Relaxed structures from a DFT study of Zn on Si's site in Si2CN4 (Aea2)

They can include metastable forms and reference structures, such as a clean host or a free molecule. Learned potentials proposed many of the starting structures, and made any amorphous part.

A periodic cell (C12N48Si23Zn, charge +1, atomic moments summing to 2.1 μB), relaxed in r2SCAN with forces of up to 0.21 eV/Å left:
84
Lattice="10.9346 0 0 5.4673 -6.963 -7.2743 5.4673 6.963 -7.2743" pbc="T T T"
C 21.664 -0.164 -14.308
C 16.383 0.019 -14.343
N 13.761 -1.165 -11.959
N 19.304 -1.176 -11.885
C 13.66 0.034 -11.9
C 19.122 0.016 -11.909
N 18.932 1.203 -11.865
N 13.552 1.233 -11.787
Si 7.702 -4.174 -9.786
Si 13.124 -4.144 -9.71
Si 10.399 -2.777 -9.719
Si 15.835 -2.813 -9.741
Si 11.48 2.844 -9.703
Si 16.967 2.784 -9.733
Si 8.728 4.124 -9.679
Si 14.24 4.185 -9.679
C 10.915 0.031 -9.455
N 16.698 1.133 -9.474
N 16.186 -1.216 -9.351
N 10.627 -1.14 -9.41
C 16.452 -0.042 -9.448
N 11.199 1.201 -9.435
N 17.114 -3.764 -9.104
N 11.624 -3.723 -8.959
N 8.891 -3.232 -8.971
N 14.369 -3.226 -8.954
N 12.986 3.251 -8.96
N 15.727 3.68 -8.953
N 7.516 3.149 -8.943
N 10.244 3.775 -8.949
Si 11.481 -4.133 -7.291
Si 8.755 -2.841 -7.299
Si 14.178 -2.75 -7.286
Si 7.69 2.767 -7.277
Si 13.136 2.855 -7.292
Si 15.905 4.02 -7.295
Si 10.398 4.161 -7.285
Zn 5.872 -4.292 -7.249
N 13.583 -1.165 -7.221
N 5.568 5.619 -7.162
N 11.073 -5.748 -7.055
C 8.166 -0.059 -7.054
C 13.572 0.038 -7.148
N 15.9 -5.962 -6.97
N 8.251 -1.264 -7.036
N 8.089 1.142 -7.023
N 13.543 1.24 -7.035
N 10.749 5.789 -7.028
N 14.378 3.814 -6.561
N 7.625 -3.858 -6.484
N 12.987 -3.766 -6.54
N 10.262 -3.158 -6.537
N 15.65 -2.914 -6.472
N 6.164 3.071 -6.513
N 11.625 3.206 -6.542
N 8.882 3.767 -6.547
Si 13.141 -4.127 -4.868
Si 10.415 -2.783 -4.853
Si 11.475 2.852 -4.872
Si 8.721 4.166 -4.887
Si 14.226 4.174 -4.889
Si 7.69 -4.105 -4.783
Si 4.903 -2.758 -4.816
Si 6.007 2.813 -4.82
N 10.825 -1.161 -4.639
C 10.938 0.04 -4.639
N 11.046 1.241 -4.577
C 5.44 0.025 -4.468
N 5.605 1.218 -4.492
N 5.268 -1.162 -4.368
N 13.033 3.159 -4.179
N 6.149 -3.753 -4.109
N 11.62 -3.775 -4.117
N 3.401 -3.179 -4.069
N 8.899 -3.104 -4.082
N 7.528 3.195 -4.109
N 4.804 3.835 -4.125
N 10.247 3.853 -4.149
C 2.683 -0.033 -2.179
C 8.244 0.018 -2.153
N 2.469 1.155 -2.203
N 7.914 1.174 -2.181
N 2.901 -1.212 -2.084
N 8.578 -1.139 -2.064

A periodic cell (C12N48Si23Zn, atomic moments summing to 1.4 μB), relaxed in r2SCAN with forces of up to 0.19 eV/Å left:
84
Lattice="10.9346 0 0 5.4673 -6.963 -7.2743 5.4673 6.963 -7.2743" pbc="T T T"
C 10.729 -0.159 -14.262
C 16.383 0.021 -14.347
N 13.756 -1.169 -11.949
N 19.301 -1.176 -11.889
C 13.654 0.03 -11.886
C 19.123 0.017 -11.91
N 18.931 1.204 -11.863
N 13.547 1.228 -11.764
Si 7.672 -4.165 -9.765
Si 13.131 -4.137 -9.708
Si 10.394 -2.789 -9.72
Si 15.866 -2.834 -9.722
Si 11.481 2.846 -9.713
Si 16.961 2.784 -9.731
Si 8.728 4.13 -9.684
Si 14.241 4.178 -9.682
C 10.924 0.027 -9.466
C 16.41 -0.03 -9.461
N 16.66 1.147 -9.484
N 16.149 -1.203 -9.371
N 10.643 -1.146 -9.426
N 11.203 1.199 -9.443
N 17.091 -3.818 -9.123
N 11.626 -3.727 -8.961
N 8.894 -3.226 -8.973
N 14.366 -3.215 -8.956
N 12.983 3.25 -8.96
N 15.73 3.694 -8.951
N 7.519 3.145 -8.949
N 10.245 3.769 -8.949
Zn 5.857 -4.306 -7.271
Si 11.482 -4.125 -7.291
Si 8.734 -2.853 -7.301
Si 14.187 -2.748 -7.288
Si 7.69 2.768 -7.28
Si 13.141 2.858 -7.29
Si 15.918 4.043 -7.285
Si 10.396 4.157 -7.286
N 13.557 -1.165 -7.227
C 13.558 0.037 -7.152
N 11.077 -5.747 -7.057
C 8.187 -0.053 -7.061
N 5.564 5.62 -7.102
N 8.267 -1.257 -7.041
N 8.12 1.15 -7.028
N 13.538 1.24 -7.036
N 10.749 5.79 -7.034
N 15.912 -5.959 -6.886
N 14.38 3.813 -6.558
N 7.62 -3.871 -6.495
N 12.984 -3.761 -6.538
N 10.257 -3.161 -6.54
N 15.654 -2.886 -6.483
N 6.163 3.053 -6.522
N 11.627 3.21 -6.542
N 8.88 3.774 -6.545
Si 13.144 -4.125 -4.868
Si 10.412 -2.786 -4.857
Si 11.473 2.859 -4.865
Si 8.725 4.167 -4.88
Si 14.224 4.169 -4.885
Si 7.685 -4.112 -4.806
Si 4.909 -2.75 -4.832
Si 6.009 2.804 -4.828
N 10.817 -1.161 -4.645
C 10.932 0.041 -4.65
N 11.041 1.241 -4.598
N 5.609 1.216 -4.47
C 5.446 0.022 -4.443
N 5.279 -1.165 -4.332
N 13.03 3.159 -4.176
N 6.149 -3.754 -4.116
N 11.621 -3.768 -4.117
N 3.406 -3.176 -4.075
N 8.898 -3.113 -4.086
N 7.53 3.189 -4.111
N 4.808 3.833 -4.129
N 10.251 3.861 -4.148
C 2.722 -0.028 -2.191
C 8.239 0.017 -2.161
N 2.538 1.161 -2.232
N 7.914 1.175 -2.185
N 2.906 -1.215 -2.086
N 8.565 -1.143 -2.078

A periodic cell (C12N48Si23Zn, charge +2), relaxed in r2SCAN with forces of up to 0.14 eV/Å left:
84
Lattice="10.9346 0 0 5.4673 -6.963 -7.2743 5.4673 6.963 -7.2743" pbc="T T T"
C 16.278 0.025 -14.216
N 19.601 -1.065 -11.771
C 13.67 -0.083 -11.753
C 19.233 0.086 -11.833
N 18.888 1.232 -11.817
N 13.896 -1.268 -11.732
N 13.448 1.1 -11.699
Si 8.566 -4.166 -10.154
Si 8.763 4.139 -9.754
Si 13.029 -4.181 -9.663
Si 11.452 2.84 -9.688
Si 16.94 2.886 -9.691
Si 14.19 4.165 -9.668
Si 10.503 -2.724 -9.602
Si 15.591 -2.659 -9.56
N 11.106 -1.187 -9.645
C 11.064 0.023 -9.537
C 16.467 0.038 -9.462
N 16.654 1.219 -9.484
N 16.301 -1.168 -9.4
N 11.046 1.214 -9.392
N 14.007 -2.914 -9.001
N 11.529 -3.885 -8.887
N 8.952 -3.051 -8.915
N 12.937 3.231 -8.915
N 7.51 3.275 -8.925
N 10.229 3.81 -8.931
N 15.691 3.767 -8.912
N 16.362 -3.323 -7.904
Zn 6.822 -5.032 -7.649
Si 13.875 -2.648 -7.327
Si 11.394 -4.172 -7.194
Si 8.755 -2.814 -7.205
Si 7.639 2.798 -7.25
Si 13.068 2.908 -7.234
Si 15.868 4.116 -7.242
Si 10.339 4.153 -7.224
N 8.013 1.17 -7.087
C 8.148 -0.028 -7.036
N 13.494 1.285 -6.998
N 10.638 5.801 -7.021
N 15.631 -3.096 -6.897
N 8.264 -1.223 -6.934
C 13.541 0.095 -6.926
N 5.383 5.691 -6.89
N 10.962 -5.745 -6.802
N 13.608 -1.111 -6.774
N 7.762 -3.958 -6.472
N 12.961 -3.819 -6.524
N 10.329 -3.022 -6.5
N 6.083 3.064 -6.484
N 14.316 3.855 -6.512
N 11.576 3.248 -6.426
N 8.847 3.738 -6.446
N 5.463 -1.315 -5.085
Si 5.038 -2.929 -4.967
Si 14.156 4.292 -4.89
Si 7.75 -4.23 -4.821
Si 13.122 -4.102 -4.844
Si 10.388 -2.737 -4.803
C 5.495 -0.136 -4.827
Si 5.921 2.657 -4.826
Si 8.672 4.063 -4.764
Si 11.452 2.838 -4.731
C 10.966 0.039 -4.501
N 5.517 1.037 -4.537
N 11.352 1.182 -4.518
N 10.607 -1.107 -4.434
N 3.507 -3.189 -4.188
N 6.182 -3.844 -4.121
N 11.655 -3.669 -4.073
N 7.39 3.111 -4.07
N 12.966 3.33 -4.077
N 8.905 -3.21 -4.046
N 4.569 3.501 -3.919
N 10.167 3.656 -3.889
N 2.968 -1.131 -2.416
C 2.932 0.055 -2.367
N 2.871 1.282 -2.218
N 8.353 -1.164 -2.137
C 8.229 0.033 -2.133
N 8.105 1.237 -2.067
N 11.025 0.739 -0.987
C 10.937 -0.261 -0.309

A periodic cell (C12N48Si23Zn, charge +3, atomic moments summing to 0.7 μB), relaxed in r2SCAN with forces of up to 0.18 eV/Å left:
84
Lattice="10.9346 0 0 5.4673 -6.963 -7.2743 5.4673 6.963 -7.2743" pbc="T T T"
C 16.42 -0.082 -14.321
C 10.595 -0.017 -14
N 13.734 1.207 -12.35
C 13.708 0.008 -12.132
N 13.692 -1.17 -11.899
N 18.754 1.174 -11.91
C 19.078 0.014 -11.831
N 19.385 -1.149 -11.692
N 11.724 2.941 -11.221
Si 8.837 4.099 -9.783
Si 7.584 -4.24 -9.711
Si 13.156 -4.165 -9.74
Si 10.386 -2.928 -9.695
Si 15.87 -2.616 -9.741
Si 16.935 2.981 -9.716
Si 11.551 2.656 -9.551
Si 14.212 4.175 -9.635
C 16.373 0.167 -9.477
N 16.459 1.364 -9.495
N 16.269 -1.04 -9.397
N 10.759 -1.324 -9.327
C 11.021 -0.144 -9.305
N 11.322 1.02 -9.197
N 16.94 -3.824 -9.146
N 8.846 -3.327 -8.95
N 14.305 -3.042 -8.982
N 7.54 3.254 -9.003
N 11.641 -3.885 -8.936
N 13.048 3.178 -8.855
N 10.279 3.645 -8.947
N 15.756 3.982 -8.915
Zn 15.746 -5.091 -8.381
Si 13.666 -2.572 -7.505
Si 8.703 -2.765 -7.351
Si 11.376 -4.252 -7.262
Si 7.657 2.848 -7.33
Si 10.394 4.077 -7.284
Si 13.181 2.912 -7.173
Si 15.919 4.233 -7.207
N 8.383 -1.161 -7.136
C 8.208 0.035 -7.143
N 8.047 1.219 -7.106
N 10.806 5.694 -7.085
N 11.117 -5.853 -6.96
N 13.925 -1.104 -6.879
C 13.784 0.117 -6.894
N 13.659 1.294 -6.836
N 5.506 5.781 -6.762
N 15.733 -5.807 -6.652
N 12.91 -3.732 -6.562
N 10.126 -3.283 -6.523
N 6.139 3.127 -6.544
N 11.619 3.145 -6.499
N 8.864 3.788 -6.544
N 14.371 3.924 -6.484
N 6.056 -3.042 -6.431
N 7.258 -3.404 -6.308
Si 13.15 -4.127 -4.878
Si 10.389 -2.762 -4.882
Si 6.002 2.742 -4.875
Si 8.687 4.174 -4.888
Si 5.188 -2.974 -4.752
N 10.634 -1.095 -4.799
Si 11.425 2.868 -4.812
Si 14.216 4.192 -4.794
Si 7.754 -4.212 -4.724
C 10.816 0.087 -4.654
N 5.526 -1.333 -4.581
C 5.617 -0.122 -4.623
N 5.718 1.077 -4.608
N 10.969 1.272 -4.454
N 3.575 -3.288 -4.217
N 11.685 -3.595 -4.113
N 7.519 3.141 -4.122
N 12.979 3.175 -4.106
N 4.776 3.678 -4.086
N 10.222 3.933 -4.131
N 8.93 -3.186 -4.029
N 3.121 -1.192 -2.375
C 2.723 -0.061 -2.269
N 8.281 -1.122 -2.202
C 8.333 0.064 -2.176
N 2.315 1.074 -2.121
N 8.474 1.299 -2.071

A periodic cell (C24N96Si47Zn, charge -2), relaxed in r2SCAN:
168
Lattice="0 -13.9259 0 0 0 -14.5487 10.9346 -6.963 -7.2743" pbc="T T T"
C 10.723 -7.126 -21.4
N 10.463 -19.895 -21.272
N 10.166 -16.793 -21.031
Si 7.66 -18.075 -19.398
Si 10.354 -16.679 -19.39
Si 8.778 -9.774 -19.425
N 8.428 -8.147 -19.161
C 8.189 -6.964 -19.165
N 7.92 -5.793 -19.09
C 10.908 -13.923 -18.95
N 10.632 -15.086 -18.812
N 7.546 -10.731 -18.663
N 10.274 -10.159 -18.656
N 8.861 -17.139 -18.605
Si 8.705 -16.766 -16.951
Si 7.707 -11.114 -16.995
Si 4.941 -9.821 -16.972
Si 10.428 -9.764 -16.992
Si 5.983 -4.168 -16.975
N 8.104 -12.744 -16.762
C 8.189 -13.948 -16.734
N 5.33 -8.19 -16.712
N 10.79 -8.132 -16.742
C 5.462 -6.992 -16.745
N 5.596 -5.793 -16.72
N 8.27 -15.149 -16.643
N 7.493 -17.752 -16.211
N 10.232 -17.097 -16.214
N 6.192 -10.775 -16.24
N 3.441 -10.207 -16.24
N 8.916 -10.138 -16.234
N 4.774 -3.195 -16.223
Si 4.92 -16.752 -14.552
Si 6.037 -11.109 -14.556
Si 8.763 -9.786 -14.556
Si 7.653 -18.079 -14.537
Si 10.39 -16.742 -14.548
Zn 0.4 -11.289 -14.514
Si 3.258 -9.894 -14.543
Si 2.234 -4.24 -14.541
N 5.296 -15.123 -14.296
N 10.745 -15.107 -14.28
C 5.481 -13.931 -14.32
C 10.927 -13.917 -14.321
N 5.678 -12.742 -14.284
N 2.883 -8.237 -14.321
N 8.376 -8.162 -14.292
C 2.792 -7.04 -14.326
C 8.2 -6.97 -14.3
N 2.725 -5.829 -14.272
N 8.023 -5.779 -14.245
N 0.1 -1.362 -14.19
N 6.141 -17.711 -13.796
N 8.871 -17.104 -13.808
N 2.189 -10.904 -13.77
N 7.559 -10.763 -13.809
N 4.846 -10.121 -13.827
N 10.274 -10.132 -13.798
N 0.699 -3.96 -13.809
N 3.412 -3.194 -13.803
Si 8.729 -16.744 -12.128
Si 2.195 -11.11 -12.13
Si 7.699 -11.095 -12.125
Si 4.944 -9.783 -12.146
Si 10.435 -9.784 -12.116
Si 0.56 -4.186 -12.114
Si 5.99 -4.138 -12.119
Si 3.263 -2.789 -12.137
N 2.93 -15.09 -11.885
N 8.331 -15.114 -11.885
C 8.201 -13.917 -11.889
N 5.323 -8.152 -11.863
C 5.462 -6.955 -11.886
C 2.711 -13.904 -11.8
N 8.068 -12.719 -11.839
N 10.84 -8.17 -11.85
N 5.602 -5.758 -11.845
N 0.251 -5.786 -11.719
N 2.504 -12.728 -11.635
N 7.505 -17.705 -11.377
N 10.241 -17.099 -11.415
N 0.68 -10.682 -11.383
N 6.179 -10.738 -11.388
N 3.449 -10.147 -11.367
N 8.911 -10.12 -11.374
N 2.064 -3.759 -11.37
N 4.781 -3.158 -11.381
Si 7.667 -18.068 -9.695
Si 10.438 -16.854 -9.699
Si 4.935 -16.723 -9.707
Si 0.528 -11.066 -9.725
Si 6.024 -11.085 -9.71
Si 3.287 -9.77 -9.71
Si 8.786 -9.78 -9.684
Si 2.221 -4.123 -9.701
N 5.271 -15.088 -9.457
C 0.005 -13.896 -9.487
C 5.47 -13.901 -9.474
C 8.219 -6.969 -9.455
C 2.768 -6.941 -9.46
N 7.943 -5.798 -9.485
N 10.795 -15.202 -9.436
N 0.151 -12.701 -9.436
N 5.666 -12.713 -9.431
N 2.939 -8.133 -9.43
N 8.474 -8.148 -9.384
N 2.6 -5.746 -9.426
N 8.895 -17.144 -8.952
N 2.046 -10.711 -8.961
N 7.534 -10.726 -8.961
N 4.804 -10.129 -8.957
N 6.149 -17.679 -8.95
N 10.278 -10.215 -8.947
N 0.709 -3.759 -8.949
N 3.428 -3.15 -8.943
Si 8.712 -16.689 -7.279
N 8.007 -15.118 -7.267
Si 2.207 -11.075 -7.291
Si 7.698 -11.102 -7.285
Si 4.964 -9.763 -7.287
Si 10.477 -9.842 -7.262
Si 0.55 -4.135 -7.281
Si 5.998 -4.114 -7.271
Si 3.268 -2.795 -7.269
C 8.043 -13.922 -7.153
C 2.733 -13.902 -7.055
C 5.46 -6.936 -7.055
N 2.874 -15.1 -7.006
N 2.59 -12.707 -7.047
N 8.055 -12.72 -6.994
N 5.338 -8.136 -7.02
N 0.173 -5.761 -7.03
N 5.571 -5.737 -7.033
N 3.447 -10.125 -6.553
N 7.503 -17.709 -6.518
N 0.694 -10.727 -6.541
N 6.18 -10.729 -6.537
N 8.921 -10.154 -6.541
N 2.061 -3.779 -6.527
N 4.781 -3.14 -6.518
Si 0.547 -11.095 -4.857
Si 6.035 -11.095 -4.864
Si 3.296 -9.797 -4.87
Si 2.215 -4.156 -4.854
Si 4.928 -16.734 -4.834
N 0.168 -12.737 -4.665
C 0.036 -13.932 -4.641
C 5.48 -13.917 -4.613
N 5.677 -12.729 -4.621
N 2.933 -8.165 -4.597
C 2.771 -6.973 -4.633
N 2.615 -5.777 -4.616
N 5.281 -15.105 -4.547
N 2.096 -10.782 -4.169
N 6.138 -17.705 -4.094
N 4.811 -10.145 -4.114
N 0.698 -3.823 -4.104
N 3.414 -3.181 -4.094
Si 2.204 -11.162 -2.469
Si 0.545 -4.228 -2.427
Si 3.244 -2.854 -2.407
N 2.734 -12.781 -2.327
C 2.778 -13.977 -2.235
C 0.017 -7.05 -2.204
N 0.168 -5.848 -2.2
N 2.842 -15.18 -2.101
N 0.675 -10.928 -1.87
N 2.065 -3.88 -1.676

A periodic cell (C24N96Si47Zn, charge +2), relaxed in r2SCAN with forces of up to 0.13 eV/Å left:
168
Lattice="0 -13.9259 0 0 0 -14.5487 10.9346 -6.963 -7.2743" pbc="T T T"
C 10.602 -7.066 -21.286
N 10.292 -19.821 -21.215
Si 7.706 -18.093 -19.441
Si 8.728 -9.804 -19.348
Si 10.645 -16.888 -19.231
C 8.181 -6.989 -19.158
N 7.905 -5.815 -19.214
N 8.437 -8.162 -19.05
N 9.018 -17.201 -18.753
N 7.479 -10.754 -18.621
N 10.229 -10.285 -18.636
Si 8.783 -16.798 -17.04
Si 10.386 -9.903 -16.966
Si 6.015 -4.16 -17.02
N 8.446 -15.155 -16.896
Si 7.605 -11.162 -16.95
Si 4.87 -9.789 -16.933
C 8.174 -13.982 -16.822
N 5.649 -5.801 -16.826
N 7.906 -12.811 -16.711
N 10.75 -8.272 -16.749
C 5.416 -6.98 -16.738
N 5.178 -8.158 -16.594
C 10.933 -7.096 -16.598
N 7.536 -17.73 -16.281
N 10.257 -17.181 -16.225
N 6.092 -10.759 -16.189
N 3.324 -10.189 -16.201
N 8.867 -10.247 -16.212
N 4.797 -3.207 -16.245
Si 7.682 -18.079 -14.593
Si 4.948 -16.77 -14.57
Si 10.389 -16.739 -14.562
Si 8.698 -9.794 -14.563
Si 3.197 -9.711 -14.577
Si 2.199 -4.104 -14.583
Si 5.938 -11.132 -14.515
N 10.763 -15.111 -14.374
N 8.345 -8.155 -14.388
C 8.219 -6.958 -14.377
C 2.759 -6.913 -14.367
N 2.657 -5.721 -14.394
N 5.362 -15.157 -14.3
C 5.5 -13.96 -14.299
C 10.921 -13.92 -14.312
N 2.881 -8.112 -14.284
N 8.098 -5.76 -14.309
N 5.652 -12.765 -14.231
N 0.047 -1.27 -14.033
N 6.147 -17.777 -13.836
N 8.851 -17.054 -13.847
N 7.442 -10.69 -13.772
N 4.62 -10.246 -13.757
N 10.217 -10.132 -13.803
N 0.669 -3.878 -13.816
N 3.421 -3.164 -13.81
N 0.571 -9.91 -13.612
N 1.747 -10.372 -13.536
N 2.677 -12.799 -12.364
Si 8.682 -16.648 -12.192
Si 6.013 -4.193 -12.158
C 2.804 -13.981 -12.101
Si 7.652 -11.043 -12.104
Si 4.864 -9.817 -12.095
Si 10.382 -9.692 -12.147
Si 0.542 -4.227 -12.137
Si 3.271 -2.866 -12.129
Si 2.215 -11.249 -11.988
C 10.818 -20.773 -11.888
N 8.163 -15.061 -11.933
C 8.121 -13.855 -11.909
N 5.143 -8.162 -11.917
N 10.722 -8.049 -11.937
C 5.435 -6.994 -11.888
N 0.247 -5.899 -11.906
N 10.889 -19.573 -11.759
N 2.953 -15.139 -11.829
N 8.07 -12.653 -11.814
C 0.154 -7.093 -11.831
N 5.738 -5.827 -11.795
N 0.065 -8.3 -11.701
N 7.528 -17.705 -11.426
N 10.204 -16.895 -11.434
N 8.866 -10.048 -11.364
N 2.047 -3.828 -11.379
N 4.792 -3.232 -11.391
N 6.13 -10.715 -11.346
N 3.399 -10.251 -11.278
N 0.734 -11.041 -11.191
Si 7.713 -18.038 -9.777
Si 10.412 -16.544 -9.758
Si 4.942 -16.753 -9.728
Si 5.991 -11.095 -9.675
Si 8.721 -9.709 -9.69
Si 2.213 -4.202 -9.699
Si 3.224 -9.848 -9.604
C 5.512 -13.938 -9.466
Si 0.544 -11.291 -9.515
N 8.301 -8.037 -9.463
C 8.332 -6.848 -9.455
N 2.618 -5.827 -9.462
N 5.365 -15.14 -9.439
N 10.785 -14.956 -9.406
C 10.912 -13.756 -9.448
N 5.683 -12.744 -9.425
N 2.811 -8.231 -9.383
C 2.714 -7.029 -9.445
N 8.458 -5.615 -9.351
N 0.188 -12.881 -9.118
N 6.214 -17.701 -8.963
N 8.832 -16.913 -9.017
N 3.443 -3.22 -8.968
N 7.498 -10.66 -8.928
N 4.765 -10.164 -8.903
N 10.234 -9.984 -8.92
N 0.697 -3.863 -8.94
N 2.07 -10.87 -8.843
Zn 10.38 -18.994 -8.333
Si 8.19 -16.507 -7.535
Si 7.657 -11.006 -7.253
Si 5.954 -4.212 -7.307
Si 3.256 -2.834 -7.294
Si 2.192 -11.151 -7.154
Si 4.91 -9.814 -7.229
Si 10.424 -9.756 -7.207
Si 0.516 -4.157 -7.249
N 2.913 -15.127 -7.079
C 5.472 -7.016 -7.051
N 5.638 -5.824 -7.115
C 2.734 -13.941 -6.958
C 8.249 -13.831 -6.991
N 8.089 -12.661 -7.049
N 8.413 -15.045 -6.862
N 5.322 -8.201 -6.946
N 0.141 -5.766 -6.921
N 2.562 -12.759 -6.782
N 7.506 -17.703 -6.584
N 4.783 -3.211 -6.559
N 6.139 -10.771 -6.493
N 0.653 -10.735 -6.498
N 3.404 -10.133 -6.478
N 8.878 -10.093 -6.493
N 2.039 -3.781 -6.523
Si 4.955 -16.742 -4.885
Si 5.96 -11.1 -4.807
Si 0.46 -11.02 -4.813
Si 3.232 -9.756 -4.809
Si 2.184 -4.111 -4.838
N 5.319 -15.108 -4.702
C 5.442 -13.912 -4.639
C 2.669 -6.938 -4.57
N 5.572 -12.717 -4.533
N 2.854 -8.13 -4.547
N 2.477 -5.747 -4.532
N 6.211 -17.665 -4.138
N 2.019 -10.754 -4.109
N 4.751 -10.113 -4.065
N 0.683 -3.653 -4.098
N 3.453 -3.18 -4.12
Si 3.305 -2.779 -2.451
Si 2.063 -11.117 -2.42
Si 0.515 -3.988 -2.425
N 3.042 -15.053 -2.228
C 2.688 -13.903 -2.17
N 0.093 -5.598 -2.133
N 2.317 -12.757 -2.049
N 0.529 -10.722 -1.838
N 2.035 -3.668 -1.685

A periodic cell (C24N96Si47Zn, charge -4), relaxed in r2SCAN:
168
Lattice="0 -13.9259 0 0 0 -14.5487 10.9346 -6.963 -7.2743" pbc="T T T"
C 10.698 -7.098 -21.42
N 10.44 -19.866 -21.287
N 10.171 -16.764 -21.028
Si 7.662 -18.072 -19.405
Si 10.367 -16.679 -19.382
Si 8.767 -9.784 -19.414
N 8.385 -8.158 -19.17
C 8.164 -6.972 -19.178
N 7.906 -5.798 -19.114
C 10.887 -13.921 -18.961
N 10.647 -15.091 -18.804
N 7.534 -10.746 -18.655
N 10.271 -10.142 -18.661
N 6.145 -17.703 -18.635
N 8.864 -17.145 -18.621
Si 8.736 -16.783 -16.958
Si 7.682 -11.124 -16.976
Si 4.928 -9.816 -16.977
Si 10.412 -9.763 -16.983
Si 6 -4.158 -16.96
C 5.458 -6.982 -16.756
C 10.868 -6.935 -16.798
N 8.29 -15.159 -16.676
C 8.176 -13.961 -16.733
N 8.028 -12.761 -16.744
N 5.328 -8.18 -16.746
N 10.629 -8.114 -16.75
N 5.587 -5.782 -16.71
N 7.513 -17.753 -16.212
N 10.23 -17.156 -16.238
N 6.167 -10.758 -16.222
N 3.43 -10.183 -16.234
N 8.894 -10.161 -16.229
N 4.784 -3.187 -16.212
Si 10.562 -16.628 -14.614
Si 7.736 -18.028 -14.531
Si 4.942 -16.725 -14.542
Zn 0.408 -11.262 -14.487
Si 6.013 -11.057 -14.528
Si 3.248 -9.861 -14.536
Si 8.797 -9.805 -14.548
Si 2.24 -4.2 -14.521
N 2.859 -8.203 -14.357
N 5.28 -15.078 -14.317
C 5.464 -13.885 -14.309
N 8.501 -8.136 -14.294
C 2.777 -7.005 -14.333
C 8.294 -6.944 -14.288
N 2.715 -5.797 -14.261
N 5.649 -12.694 -14.246
N 8.089 -5.75 -14.225
N 0.073 -1.333 -14.224
N 8.952 -17 -13.852
N 6.197 -17.654 -13.798
N 7.53 -10.703 -13.789
N 10.275 -10.281 -13.808
N 4.825 -10.059 -13.801
N 0.705 -3.917 -13.793
N 3.433 -3.173 -13.784
N 2.192 -10.867 -13.75
Si 8.793 -16.688 -12.169
Si 10.447 -9.852 -12.157
Si 2.227 -11.059 -12.099
Si 7.664 -11.053 -12.109
Si 4.903 -9.703 -12.108
Si 0.568 -4.179 -12.095
Si 6.021 -4.069 -12.121
Si 3.249 -2.795 -12.101
N 10.875 -8.224 -11.95
N 2.859 -15.096 -11.855
N 8.436 -15.055 -11.868
C 8.226 -13.87 -11.884
N 5.342 -8.079 -11.881
C 5.477 -6.883 -11.886
N 5.638 -5.688 -11.851
C 2.72 -13.891 -11.798
N 7.996 -12.686 -11.824
N 0.162 -5.775 -11.777
N 2.589 -12.699 -11.671
N 7.542 -17.629 -11.399
N 10.266 -17.115 -11.413
N 0.685 -10.694 -11.393
N 6.149 -10.668 -11.372
N 8.916 -10.114 -11.376
N 2.084 -3.822 -11.354
N 4.799 -3.101 -11.382
N 3.409 -10.028 -11.324
Si 7.687 -18.017 -9.721
Si 10.452 -16.845 -9.707
Si 4.924 -16.698 -9.696
Si 0.546 -11.086 -9.731
Si 5.963 -11.011 -9.696
Si 8.782 -9.758 -9.694
Si 3.174 -9.592 -9.628
Si 2.204 -4.251 -9.648
N 10.812 -15.188 -9.47
C 5.424 -13.85 -9.461
N 0.146 -12.717 -9.512
C 8.242 -6.93 -9.496
N 7.971 -5.758 -9.54
N 5.236 -15.042 -9.442
N 5.612 -12.656 -9.424
N 8.505 -8.109 -9.415
N 2.45 -5.816 -9.255
N 2.688 -8.11 -9.172
N 6.179 -17.631 -8.96
N 8.911 -17.112 -8.952
N 2.071 -10.818 -8.979
N 7.505 -10.672 -8.965
N 4.766 -10.03 -8.951
N 0.712 -3.67 -8.959
N 10.266 -10.21 -8.941
N 3.44 -3.201 -8.948
C 2.095 -6.997 -8.81
C 0.842 -7.051 -7.723
N 0.402 -8.238 -7.394
Si 8.718 -16.672 -7.277
N 8.006 -15.102 -7.252
Si 2.2 -11.117 -7.301
Si 7.678 -11.071 -7.299
Si 10.468 -9.828 -7.257
Si 4.923 -9.731 -7.278
Si 0.583 -4.304 -7.349
Si 6.008 -4.104 -7.293
Si 3.256 -2.842 -7.281
C 8.04 -13.901 -7.172
N 0.345 -5.93 -7.239
N 8.05 -12.696 -7.05
N 5.617 -5.736 -7.095
N 2.894 -15.134 -7.033
C 2.754 -13.936 -7.048
N 2.623 -12.74 -6.995
C 5.451 -6.927 -7.041
N 5.304 -8.119 -6.909
N 7.511 -17.701 -6.527
N 0.684 -10.82 -6.54
N 6.167 -10.705 -6.541
N 3.433 -10.157 -6.539
N 8.914 -10.149 -6.536
N 2.056 -3.79 -6.511
N 4.784 -3.162 -6.519
Si 0.543 -11.144 -4.868
Si 6.026 -11.097 -4.874
Si 3.272 -9.825 -4.87
Si 2.212 -4.187 -4.861
Si 4.923 -16.753 -4.839
N 5.686 -12.744 -4.657
C 0.048 -0.057 -4.657
N 5.251 -15.113 -4.553
C 5.469 -13.929 -4.634
N 0.159 -12.785 -4.586
N 2.91 -8.198 -4.563
C 2.759 -7.003 -4.615
N 2.634 -5.803 -4.584
N 2.089 -10.82 -4.155
N 4.796 -10.168 -4.109
N 0.701 -3.857 -4.086
N 3.418 -3.211 -4.088
Si 2.198 -11.156 -2.453
Si 0.548 -4.216 -2.408
Si 3.256 -2.857 -2.41
N 2.725 -12.772 -2.258
C 2.782 -13.971 -2.218
C 0.038 -7.037 -2.19
N 2.86 -15.175 -2.131
N 0.198 -5.837 -2.126
N 0.68 -10.908 -1.842
N 2.065 -3.85 -1.658
